Simulation summary

We ran r²SCAN+D3(BJ) on C10H8Br2Cl2N2Pt in P-1 (at 2 GPa) and found that its volume is 11.6 A^3/atom. As measured, C10H8Br2Cl2N2Pt (P-1) at ambient pressure has a volume of 13.07 Å³/atom (150 K, diffraction). When In3GaN3Sb in Amm2, No. 38 is calculated with DFT-HSE06, the volume is 18.5 A^3/atom. When Ca3Ag2Ga intermetallic in P4/mmm, No. 123 is calculated with DFT-PBEsol, the volume is 23.9 A^3/atom. We ran r²SCAN+D3(BJ) on C10H4Br4N2 in Cc, No. 9 (at 6 GPa) and found that its volume is 12.0 A^3/atom. In the lab, C10H4Br4N2 (Cc) at ambient pressure shows a volume of 15.21 Å³/atom (110 K, diffraction). When Nb2WSi3C6 in P3m1, No. 156 (+2% axial strain in the [1-100] direction) is calculated with DFT-r2SCAN, the volume is 12.1 A^3/atom. When V5Ru3 intermetallic in P4/mmm, No. 123 ((001) biaxial strain, ε = +0.75%) is calculated with rVV10, the volume is 13.8 A^3/atom. We ran DFT-r2SCAN on rock salt InN in Fm-3m, No. 225 (at 1 GPa) and found that its volume is 12.6 A^3/atom. In the lab, InN (P63mc) at ambient pressure shows a volume of 15.39 Å³/atom (diffraction). When LiZrRhSi in F-43m is calculated with DFT-HSE06, the volume is 14.4 A^3/atom. When C22H18O2 in P-1 (at 0.5 GPa) is calculated with r²SCAN+D3(BJ), the volume is 8.6 A^3/atom. Experimentally, C22H18O2 (P-1) at ambient pressure has a volume of 9.35 Å³/atom (100 K, diffraction). When AlAsSiS in P3m1, No. 156 is calculated with rev-vdW-DF2, the volume is 22.6 A^3/atom. When chalcopyrite ZnSiAs2 in I-42d, No. 122 (+1.2% axial strain in the [001] direction) is calculated with PET-MAD-S 1.6 (machine-learned potential), the volume is 21.6 A^3/atom. When Nb2TaVGe2 in Immm is calculated with DFT-HSE06, the volume is 16.1 A^3/atom. We ran DFT-r2SCAN on ordered PbS0.5Te0.5 in P2/m, No. 10 and found that its volume is 31.1 A^3/atom. When C4H16Cl6N2Pt in Immm is calculated with rVV10, the volume is 13.2 A^3/atom. We ran DFT-PBEsol on Cd5Zn2Se7 (cadmium zinc selenide) in R3m, No. 160 and found that its volume is 26.5 A^3/atom. We ran PET-OMat-S (machine-learned potential) on TiMoAs2 in Pmc21 and found that its volume is 16.8 A^3/atom. We ran HSE06+D3(BJ) on TaPt2Se3Te3 in Cm, No. 8 and found that its volume is 22.7 A^3/atom. When Li5NBr2 in Immm, No. 71 ((001) biaxial strain, ε = +1.5%) is calculated with DFT-r2SCAN, the volume is 17.4 A^3/atom. We ran DFT-r2SCAN on TaP in P63/mmc and found that its volume is 19.1 A^3/atom. When ordered Mg0.25Hg0.25Zn0.5Te in Amm2, No. 38 is calculated with DFT-HSE06, the volume is 31.7 A^3/atom. When YCuSe2 in C2/m is calculated with PET-OMAD-S (machine-learned potential), the volume is 22.3 A^3/atom. We ran DFT-HSE06 on B20 PtAl in P213, No. 198 and found that its volume is 14.5 A^3/atom. When NbV2Sn intermetallic in Ama2, No. 40 is calculated with DFT-r2SCAN, the volume is 16.3 A^3/atom. We ran DFT-HSE06 on Ba2AgSbO6 in I4/m, No. 87 (-2.4% axial strain in the [001] direction) and found that its volume is 14.3 A^3/atom. We ran PET-OMat-S (machine-learned potential) on In2Al5P3Bi4 in R3m, No. 160 and found that its volume is 29.3 A^3/atom. When Ru2FeAl intermetallic in Fm-3m, No. 225 ((110) biaxial strain, ε = -1.6%) is calculated with DFT-r2SCAN (remark: not the ground state), the volume is 12.8 A^3/atom. When ordered Cs0.5K0.5CuC2 in P4/mmm, No. 123 ((001) biaxial strain, ε = +1.5%) is calculated with DFT-HSE06, the volume is 27.5 A^3/atom. When PtCu intermetallic in C2/m, No. 12 is calculated with PET-OMat-S (machine-learned potential), the volume is 13.9 A^3/atom. We ran vdW-DF-C09 on Cs2AgBiCl6 double perovskite in Fm-3m (-1.5% biaxial strain in the (001) plane) and found that its volume is 30.2 A^3/atom. Experiment gives unstrained Cs2AgBiCl6 (Fm-3m) a volume of 31.43 Å³/atom (293 K, diffraction). When HfNbO4 (hafnium niobium oxide) in I-4m2, No. 119 is calculated with DFT-PBEsol, the volume is 13.4 A^3/atom. When RbSc5Te8 in C2/m (-1% uniaxial strain along [100]) is calculated with MACE-MPA-0+D3(BJ) (machine-learned potential), the volume is 30.1 A^3/atom. We ran rVV10 on TiVSn2S8 (titanium vanadium tin sulfide) in P-3m1, No. 164 ((0001) biaxial strain, ε = -1.2%) and found that its volume is 21.0 A^3/atom.